Calculations on MoTeSe [R3m] with PET-MAD-S 1.6+D3(BJ) (machine-learned potential) yield an elastic constant C44 of 16.78 GPa, a highest zone-centre vibration of the computed cell of 313.3 cm⁻¹ and a Poisson's ratio (Hill average) of 0.204.
Calculations on Y2TaNbO8 [P-1] (2 + 2 superlattice) with MACE-MPA-0 (machine-learned potential) yield a bulk modulus of 138 GPa.
Calculations on SnZrS<sub>3</sub>Te [P1] (1 + 1 superlattice) with AM05 (remark: doubtful: it includes the strain energy of another functional's geometry) yield a formation energy of -0.6 eV per atom.
Calculations on Pb2Sn2S2TeSe [Pmm2] (1 + 1 superlattice) with PBE yield a mean distance from Se to its 6 nearest neighbours of 3.060 Å.
With PBEsol, we obtain for WV [Pm-3m] (1 + 1 superlattice) a density of states within about 0.4 eV of the Fermi level of 0.751 states/eV per atom.
Calculations on MnZnSeS [P3m1] (2 + 2 superlattice) with HSE06 yield a magnetic moment of 1.2 μB per atom.
Calculations on SnZrBa<sub>2</sub>O<sub>6</sub> [P4/mmm] with PBE yield a volume of 15 Å³ per atom.
Calculations on AlScB<sub>2</sub>N<sub>4</sub> [P3m1] (3 + 3 superlattice) with PET-MAD-S 1.6 (machine-learned potential) yield a volume of 9 Å³ per atom.
With r2SCAN, we obtain for a sheet of GaSb (two layers, turned 180°, Sb over Sb) a work function of 4.5 eV.
With LDA, we obtain for a sheet of PbBi2Te4 (two layers, parallel, Te over Te) an ionization energy of 5.5 eV.
Calculations on a free-standing 2D crystal of BiSnSbTe<sub>4</sub> with HSEsol (remark: doubtful: the step to a band edge, which was taken from another method's bands, may not hold here) yield a computed band gap of 0.9 eV.
With PBE, we obtain for TmFe₂Si₂ [I4/mmm, No. 139] a volume of 15 Å³ per atom.
Calculations on antiperovskite Li3OBr [Pm-3m] with PBEsol yield a formation energy of -1.8 eV per atom.
Calculations on FeRuSiP [Pm] (2 + 2 superlattice) with SevenNet-l3i5 (machine-learned potential) yield a volume of 13 Å³ per atom.
Calculations on GaAlSb<sub>2</sub> [P3m1] (2 + 2 superlattice) with MACE-MPA-0 (machine-learned potential) yield a volume of 30 Å³ per atom.
With rSCAN, we obtain for fcc Ir [Fm-3m] a volume of 14 Å³ per atom. When Ir (Fm-3m) is measured, the volume is 14.15 Å³/atom (diffraction).